Simulation summary

PtAu4Ag4 (space group I4/mmm); r2SCAN; calculated energy band gap: 0.00 eV
MnZr3Sc3Sb2 (space group #189), P = 3 GPa; PBEsol; electronic DOS in a window of about ±0.2 eV centered on the Fermi energy: 1.266 states/eV per atom; max. atomic spin moment m_s: 0.058 μ_B; near-E_F spin polarization: 2.30 %
Cu3CaSi2 (space group #191); PBEsol; electronic DOS in a window of about ±0.2 eV centered on the Fermi energy: 0.366 states/eV per atom
NaRb2SbO4 (space group #82); RPA@r2SCAN (remark: doubtful: it includes the strain energy of another functional's geometry); formation energy from the elements: -1.76 eV per atom
In3ZnSr (space group #107); r2SCAN+D3(BJ)+SOC; electronic DOS in a window of about ±0.2 eV centered on the Fermi energy: 0.227 states/eV per atom
Rh3CoSb4P4 (space group #1); MVS; calculated E_g^dir: 0.536 eV
SnInAg (space group #12), under uniaxial strain of +2% in the [001] direction; r2SCAN; maximum first-shell Ag–neighbour separation r_max: 2.951 Å
Ca2LuAu7P3 (space group I-4m2); HSE06; mean atomic volume: 20.0 Å³/atom
FeZn13 (space group C2/m), +1.2% biaxial strain in the (001) plane; PBEsol; calculated energy band gap: 0.00 eV
CdZn2Hg3Se3Te3 (space group #8); r2SCAN; volumetric mass density: 6.744 g/cm^3; mean nearest-neighbour distance: 2.590 Å; a: 7.633 Å; unit-cell edge length b: 13.23 Å; lattice constant c: 7.580 Å; conventional unit-cell parameter β: 109.6 °
SnNb3S5Se3 (space group #156); HSE06; electronic DOS in a window of about ±0.4 eV centered on the Fermi energy: 0.386 states/eV per atom
GaAuSc (space group #189); TM (remark: doubtful: it includes the strain energy of another functional's geometry); energy per atom referenced to the P-6m2 structure: -8.66 meV/atom
Al8P2As4BiSb (space group #121); mBEEF (remark: doubtful); hole eff. mass (directional harmonic avg.): 0.395 m₀
ordered PbSe0.5Te0.5, two-dimensional crystal; PBEsol (remark: doubtful); CBM depth below vacuum: 3.52 eV
CdCa2AsSb (space group #36); PBEsol; formation energy from the elements: -0.88 eV per atom
Ni2Fe2Mn3 (space group #44), P = 10 GPa; PBEsol (remark: doubtful); maximum first-shell Ni–neighbour separation r_max: 2.452 Å; ΔV/V: -4.814 %
CH6N3O4Re (space group P-1), at 2 GPa; r2SCAN+D3(BJ) (remark: doubtful: two programs disagree under rVV10); distance from oxygen to the closest atom in its first coordination shell: 1.736 Å
NiTaF6 (space group P4/mmm), P4/mmm order with 67% unlike pairs; r2SCAN (remark: doubtful: the reference from which the result counts may be unsound); total energy with respect to the Fm-3m-ordered phase: 54.66 meV/atom
In4SbAs3Sn4S4 (space group R3m); r2SCAN; formation energy from the elements: -0.27 eV per atom
Ag2TeCl6 (space group #148), (11-20)-plane biaxial strain: +0.5%; r2SCAN+D3(BJ); mean atomic volume: 25.1 Å³/atom
ordered Mg0.25Cd0.25Hg0.5Se (space group #160), R3m-type order, 30% pairs of dissimilar atoms; N12 (remark: doubtful: it includes the strain energy of another functional's geometry); energy relative to the R3m ordering with 20% unlike pairs: 0.235 meV/atom
LiCN (lithium cyanide) (space group #62), +2.4% [001]/[010] shear strain; TM; calculated energy band gap: 5.84 eV
BiO2 (bismuth dioxide) (space group #141); PBEsol; formation energy from the elements: -1.03 eV per atom
Pt2La3CaSi2 (space group #8); PET-MAD-S 1.6 (machine-learned potential); B_0: 64 GPa
C5H4N2O2 (space group P21/m); optB88-vdW; mean atomic volume: 9.6 Å³/atom; vs experiment: volume = 10.17 Å³/atom (293 K, diffraction)
Ga4NAs2P (space group #160); PBEsol; formation energy from the elements: -0.19 eV per atom
ordered Mg0.5Zn0.5O (space group #122), (001)-plane biaxial strain: -0.75%; HSE06; calculated energy band gap: 3.77 eV; vs experiment: Mg0.5Zn0.5O (alloy, P63mc): band gap = 4.5 eV (film)
TiRb2H5 (space group #123); SevenNet-l3i5 (machine-learned potential) (remark: without LO-TO splitting); maximum zone-center phonon frequency (no LO-TO splitting): 1735 cm⁻¹
Al2CoGd (space group #65); optPBE-vdW; magnetic moment: 1.78 μB/atom
C (carbon) (space group #139); vdW-DF3-opt2; electronic DOS in a window of about ±0.2 eV centered on the Fermi energy: 0.401 states/eV per atom; average electron speed at the Fermi level: 7.807 10⁵ m/s
ZrNb2N (space group P4/nmm); PET-OMat-S (machine-learned potential); modulus of rigidity (Hill average): 51.07 GPa; E_Hill: 140.2 GPa; c11: 271.8 GPa; c12: 130.3 GPa; c13: 139.5 GPa; c33: 293.7 GPa
ordered CuSr0.5Ca0.5MgSiN3 (space group #5); PBEsol; conduction-band effective mass: 0.42 m₀